compound	space group	system	functional	remark	result	measured
AsSeI	P2₁/c	on the r2SCAN+rVV10 structure	mTASK	-	calculated least direct gap 2.21 eV	-
LuFe₂O₄	R3̄m	-	vdW-DF3-opt2	-	formation energy -2.16 eV per atom	-
B3 aluminum phosphide	-	on the r2SCAN structure	HLE17	-	calculated band gap 2.78 eV	band gap = 2.45 eV (300 K, indirect)
fcc copper	-	-	rev-vdW-DF2	-	volume 11.7 Å³ per atom	volume = 11.81 Å³/atom (diffraction)
K₃SmAs₂S₈	C2/c	-	AM05	4f levels left out	calculated least direct gap 1.94 eV	band gap = 2.2 eV (UV/vis/NIR spectroscopy)
wurtzite-stannite Li₂CdGeS₄	-	-	DFT-LDA	-	volume 20.0 Å³ per atom	volume = 21.10 Å³/atom (296 K, diffraction)
AlTi4N3	P63/mmc	-	r²SCAN+D4	-	elastic constant C33 401 GPa; elastic constant C44 174 GPa; elastic constant C66 168 GPa	-
tetragonal uranium disilicide	-	-	GGA-PBEsol	-	volume 17.5 Å³ per atom	volume = 18.14 Å³/atom (diffraction)
lanthanum copper oxysulfide	P4/nmm	-	r²SCANh	-	volume 16.9 Å³ per atom	volume = 17.00 Å³/atom (diffraction)
gray As	R-3m	-	BEEF-vdW, Reuss's bound, as under hydrostatic pressure	it relaxed far from the starting structure	bulk modulus 6 GPa	bulk modulus = 41.2 GPa (single crystal, single-crystal X-ray diffraction in helium at room temperature)
strontium zirconate	Pnma	on the r2SCAN structure	QSGW	-	calculated least direct gap 7.19 eV	-
NaCl-type samarium monosulfide	-	4f electrons in the valence	r²SCAN0	-	lattice constant a 5.998 Å	a = 5.97 Å